crystal & symmetry & theory & remark & result & experiment \\
\hline
hexagonal YZn$_{3}$N$_{3}$ & #194 & r2SCAN + SOC & The undoped crystal's own electrons and holes change the coefficient by 10 μV/K or more up to 10¹⁸ per cm³ at 900 K, and the second set's often at heavier doping and lower temperature too. Those values hang on the gap, and on giving electrons and holes the same relaxation time. r2SCAN usually makes a gap too narrow. HSE06 gives these bands a gap of 1.84 eV & σ/τ (undoped, 600 K) 0.00056 ×10¹⁸ per Ω m s; σ/τ (undoped, 900 K) 0.020 ×10¹⁸ per Ω m s & - \\
Bi4V2O11 & Cm & r2SCAN meta-GGA & without LO-TO splitting & highest Γ-point phonon frequency 957 cm-1 & - \\
orthorhombic MgZnRhO$_{4}$ & #74 & PBEsol+U & without LO-TO splitting & highest Γ-point phonon frequency 646 cm-1 & - \\
monoclinic indium(II) selenide & #12 & r2SCAN+rVV10 & without LO-TO splitting & highest Γ-point phonon frequency 220 cm-1 & InSe (gamma (layered), R3m): highest zone-centre phonon = 227 cm⁻¹ (Raman) \\